Simulation summary

Q: What does DD-RSH-CAM+SOC give for BaLaNbO6Zn (P1)?
A: The calculated widest gap near the Fermi level is 6.227 eV and the calculated gap between filled and empty levels is 6.227 eV.

Task: estimate the HSE06 result for Hf2O8TiZr (C2/m).
Answer: calculated widest gap near the Fermi level 4.167 eV and calculated gap between filled and empty levels 4.167 eV

Task: estimate the HSE06 result for Sc at the Lu position (ScLu) (site 4 of 4) in Lu4O12Zr3 (P1) (12.5% Sc).
Answer: calculated widest gap near the Fermi level 5.969 eV and calculated gap between filled and empty levels 5.969 eV

Q: What does PBEsol give for LuVO4 (C2/c)?
A: The calculated widest gap near the Fermi level is 2.546 eV and the calculated gap between filled and empty levels is 2.546 eV.
As measured, LuVO4 (I41/amd) has a band gap of 3.8 eV (single crystal).

Task: estimate the PBEsol result for Nb at the Sn position (NbSn) in LN-type O3SnZn (12.5% Nb).
Answer: calculated widest gap near the Fermi level 1.480 eV and calculated gap between filled and empty levels 0.000 eV
In experiments on undoped O3SnZn (R3c), the band gap is 3.4 eV.

Q: What does HSE06 give for a neutral S monovacancy (VS) (next to 1 Cd and 3 Mg) in Cd4Mg3S4Se3 (P1) (28-atom cell)?
A: The calculated widest gap near the Fermi level is 2.303 eV and the calculated gap between filled and empty levels is 2.303 eV.

Q: What does DD-RSH-CAM give for a neutral O monovacancy (VO) (5-fold site) in Ca6GeO8 (Fm-3m) (30-atom cell)?
A: The calculated widest gap near the Fermi level is 4.386 eV and the calculated gap between filled and empty levels is 4.386 eV.

Q: What does BEEF-vdW give for Te at the As position (TeAs) (site 3 of 4) in As4Ga4SZn (R3m) (1 in 16)?
A: The calculated widest gap near the Fermi level is 0.393 eV and the calculated gap between filled and empty levels is 0.000 eV.

Task: estimate the HSE06 result for As3Ga2In2P (P1).
Answer: calculated widest gap near the Fermi level 0.961 eV and calculated gap between filled and empty levels 0.961 eV

Q: What does LDA give for a neutral Rh monovacancy (VRh) in a sheet of GaRhSe3 (20-atom cell) (remark: doubtful: the cell, or its vacuum, may be too small for this result)?
A: The calculated widest gap near the Fermi level is 0.483 eV and the calculated gap between filled and empty levels is 0.000 eV.

Q: What does GW (G0W0 from r²SCAN) give for O8Sr6Zr (Fm-3m)?
A: The calculated widest gap near the Fermi level is 5.321 eV and the calculated gap between filled and empty levels is 5.321 eV.

Task: estimate the DD-RSH-CAM result for Al2O3 (Cm).
Answer: calculated widest gap near the Fermi level 8.743 eV and calculated gap between filled and empty levels 8.743 eV
In experiments on Al2O3 (R-3c), the band gap is 8.8 eV.